- Pt3Fe in I4/mmm, tetragonal, +1.5% (001) biaxial strain: r²SCAN+rVV10 magnetization M 1.08 Bohr magnetons per atom; vs measured: unstrained Fe0.25Pt0.75 (alloy, Fm-3m): saturation moment per atom 0.94 μB (4.2 K, magnetization)
- Si3Mo2C2N3 in R3m, rhombohedral, at p = 16 GPa: DFT (r2SCAN) calculated band gap 0.00 eV
- C14H8S2 in P2_1/c, monoclinic: PBEsol+D3 (remark: doubtful: it includes the strain energy of another functional's geometry) formation enthalpy 0.04 eV atom⁻¹
- SrMn3O4 in Cmmm: MACE-MPA-0 (machine-learned potential) shear modulus (VRH average) 34.66 GPa, E_Hill 89.84 GPa, νH 0.296, aggregate compressional wave velocity VP 5.289 km/s, transverse elastic wave velocity in the polycrystal 2.847 km/s, Debye temperature ΘD from the average sound velocity 380.7 K
- TiAl2BaO6 in R-3, rhombohedral: DFT (r2SCAN) average volume per atom 13.5 Å³ per atom
- tantalum(IV) fluoride (TaF4) in I4/mmm, tetragonal: r²SCAN+rVV10 elastic tensor component C33 45.63 GPa, elastic tensor component C44 22.19 GPa, νH 0.238
- AlB2-type CrB2 in P6/mmm, -1% uniaxial strain along [0001]: DFT (PBEsol) magnetization M 0.00 Bohr magnetons per atom
- PbSi2Ge3 in C222: DFT (r2SCAN) ΔE vs. C2221 order 19.24 meV per atom
- VPd5Te in P4/mmm, +0.75% uniaxial strain along [001]: DFT (r2SCAN) magnetization M 0.00 Bohr magnetons per atom
- C4MnNTe5 in C2/c: rVV10 mean distance between the Te site and its first-shell neighbors 2.102 Å
- SnIn3Mg4 in P4/mmm, tetragonal: HSE12s (remark: doubtful) electronic density of states near the Fermi level (within about 0.2 eV) 0.342 states/eV per atom
- Cu8PtCo2 in C2/m, monoclinic: PBEsol+SOC magnetization M 0.29 Bohr magnetons per atom
- TaHf3Se8 in P-3m1, trigonal: hybrid DFT (HSE06) calculated band gap 0.00 eV
- rhombohedral perovskite NiLaO3, +3% (0001) biaxial strain: vdW-DF3-opt1 electronic density of states near the Fermi level (within about 0.2 eV) 0.454 states/eV per atom
- barium tungsten oxide (BaWO4) in I4_1/amd, tetragonal: vdW-DF2 formation enthalpy -3.04 eV atom⁻¹; vs measured: BaWO4 (I41/a): formation enthalpy -1703 kJ/mol (298 K)
- rock-salt mercury(II) telluride in Fm-3m, cubic, at p = 4 GPa: MACE-MPA-0 (machine-learned potential) average volume per atom 27.3 Å³ per atom; vs measured: HgTe (F-43m) at ambient pressure: volume 33.85 Å³/atom (diffraction)
- Sr2IrInO6 in C2/m, +1.5% biaxial strain in the (001) plane: MACE-MPA-0 (machine-learned potential) average volume per atom 13.8 Å³ per atom
- MnAlB in Cmmm: optB86b-vdW electronic density of states near the Fermi level (within about 0.2 eV) 0.475 states/eV per atom
- GaSc4YN6 in P3m1, trigonal: DFT (PBEsol) shear modulus (VRH average) 122.8 GPa, E_Hill 306.9 GPa, elastic tensor component C11 391.1 GPa, elastic tensor component C12 123.7 GPa, elastic tensor component C13 99.41 GPa
- W7Ta in C2/m, monoclinic: DFT (PBEsol) average volume per atom 15.9 Å³ per atom
- ZnSbAs in P3m1, trigonal, -1.5% (0001) biaxial strain: PET-OMAD-S (machine-learned potential) strain energy 2.714 meV per atom, average in-plane normal stress (+ tensile, − compressive) -1.399 GPa
- ZnRu4Nb3 in R-3m, rhombohedral: DFT (PBEsol) electronic density of states near the Fermi level (within about 0.2 eV) 0.539 states/eV per atom, shear modulus (VRH average) 95.17 GPa, E_Hill 253.3 GPa, elastic tensor component C11 379.7 GPa, elastic tensor component C12 181.2 GPa, elastic tensor component C13 184.2 GPa
- C2H6Zn in P2_1/c, monoclinic: r²SCAN+D4 electron effective mass 1.06 m_0
- MgPb4S3Se2 in I4mm, tetragonal, strained +3% in shear between [100] and [001]: r²SCAN+rVV10 (remark: doubtful: the cells may differ in a second way, such as a distortion that only some of them made, so their differences needn't come from the stated change) electron effective mass 0.35 m_0
- CuTiSc2 in P4/mmm, tetragonal, -1.5% [001] uniaxial strain, lateral dimensions fixed: PET-MAD-S 1.6 (machine-learned potential) strain energy 1.418 meV per atom, tension-positive uniaxial stress -1.591 GPa
- AlVTi in I4mm, tetragonal, constrained to the CoVAl lattice: TM electronic density of states near the Fermi level (within about 0.2 eV) 1.207 states/eV per atom, avg. Fermi velocity vF 2.043 10⁵ m/s, electron spin polarization in an energy window around EF 32.01 %, maximum local spin moment 0.400 μB
- C16Co2F24S8 in P-1, triclinic: r²SCAN0 calculated Eg^dir 2.410 eV
- PtNi in Pmmn, -1% uniaxial strain along [001]: PBEsol+DMFT largest screened d-shell local moment in the paramagnetic phase 0.341 μB, largest instantaneous d-electron local moment 1.060 μB, mass enhancement m*/m 1.695
- C6H11AuCl2S3 in P2_12_12_1, orthorhombic, +2% [001] uniaxial strain, lateral dimensions fixed: r²SCAN+D3(BJ) hole effective mass (harmonic mean over directions) 4.904 m_0, strain energy 0.301 meV per atom, tension-positive uniaxial stress 0.375 GPa
- CuPt12Fe3 in P4/mmm, tetragonal: PBEsol+DMFT (remark: not the ground state) largest screened d-shell local moment in the paramagnetic phase 2.929 μB, largest instantaneous d-electron local moment 3.070 μB
- FeTi2Te4 in C2/m: PET-OMat-S (machine-learned potential) formation enthalpy -0.51 eV atom⁻¹
- Ag2KCs3Sb2 in Pm, monoclinic: hybrid DFT (HSE06) average volume per atom 41.3 Å³ per atom